Ti2Cd2P3Cl3 (space group C2/m), at 4.5 GPa; PBE+D3(BJ); cell volume per atom 18.5 Å³ per atom
ReWS4, 2D form, uniaxial strain ε_yy = -2%, y in-plane and ⊥ shortest lattice vector; LDA; cell parameter a 3.083 Å; b-axis lattice constant 5.305 Å; ⟨d_NN⟩ 2.364 Å; thickness d from the bottommost to the topmost atom 3.290 Å; distance from sulfur to the closest atom in its first coordination shell 2.345 Å; first-shell S bond distance (max.) 2.406 Å
Mn3MgO7 (space group R-3); PBE+U; E_f -2.06 eV/atom
ordered Si0.5Ge0.5 (space group P3m1), at 1 GPa; GFN1-xTB (tight binding) (remark: doubtful: the gap is so narrow that the bands may be inverted); m_h* (harmonic average over directions) 0.195 m_e
Nb2C (space group P-3m1), -1.5% [11-20] uniaxial strain; PBEsol; DOS within ~0.2 eV of E_F 0.458 states/eV per atom
PbSn2SeTe2 (space group P3m1); PBEsol; G_H 30.39 GPa; isotropic Young's modulus in the Voigt–Reuss–Hill (VRH) scheme 75.60 GPa; C11 88.22 GPa; C12 22.25 GPa; C13 37.65 GPa; C33 71.01 GPa
Zr2SiGe (space group Pmn21), -2% biaxial strain in the (001) plane; LDA; cell volume per atom 16.9 Å³ per atom
SnInAu2Ni (space group P3m1); PET-OMat-S (machine-learned potential); minimum optical phonon frequency ω_min at the Γ point (imaginary modes negative) 34.83 cm-1
Pb4SSe3 (space group I4/mmm); r²SCAN; E_f -0.69 eV/atom
Pd3P2S8 (space group P-3m1), -1.5% [1-100] uniaxial strain; PBE+D3(BJ); low-frequency dielectric constant 8.2
AlGa6P3As4 (space group R3m), +1.5% [11-20] uniaxial strain; PBEsol; cell parameter a 3.938 Å; unit-cell edge length c 67.36 Å; density ρ 4.571 g/cm^3; ⟨d_NN⟩ 2.396 Å; distance from gallium to the closest atom in its first coordination shell 2.356 Å; first-shell Ga bond distance (max.) 2.450 Å
Mo4S4Se3Te (space group Pm); rev-vdW-DF2; cell volume per atom 19.8 Å³ per atom
SnTiO4 (space group Cmmm); PBEsol; G_H 99.37 GPa; isotropic Young's modulus in the Voigt–Reuss–Hill (VRH) scheme 257.3 GPa
ordered BaHg0.5Zn0.5O2 (space group P4/mmm), biaxial ε_∥ = +2%, (001) plane; PBE; cell parameter a 4.130 Å; unit-cell edge length c 9.318 Å; density ρ 6.317 g/cm^3; ⟨d_NN⟩ 2.212 Å; distance from mercury to the closest atom in its first coordination shell 2.010 Å; first-shell Hg bond distance (max.) 2.010 Å
AlNi3 (space group P-6m2); LAK; DOS within ~0.2 eV of E_F 0.830 states/eV per atom; average band velocity magnitude at E_F 3.325 10⁵ m/s; spin polarization near E_F -56.30 %; highest spin magnetic moment among all atomic sites 0.880 Bohr magnetons [measured: AlNi3 (cubic Cu3Au type (L1_2), Pm-3m): ordered moment = 0.075 μB (for Ni, magnetisation)]
Cu3YBa2O8 (space group P4/mmm); PET-OMat-S (machine-learned potential); cell volume per atom 12.8 Å³ per atom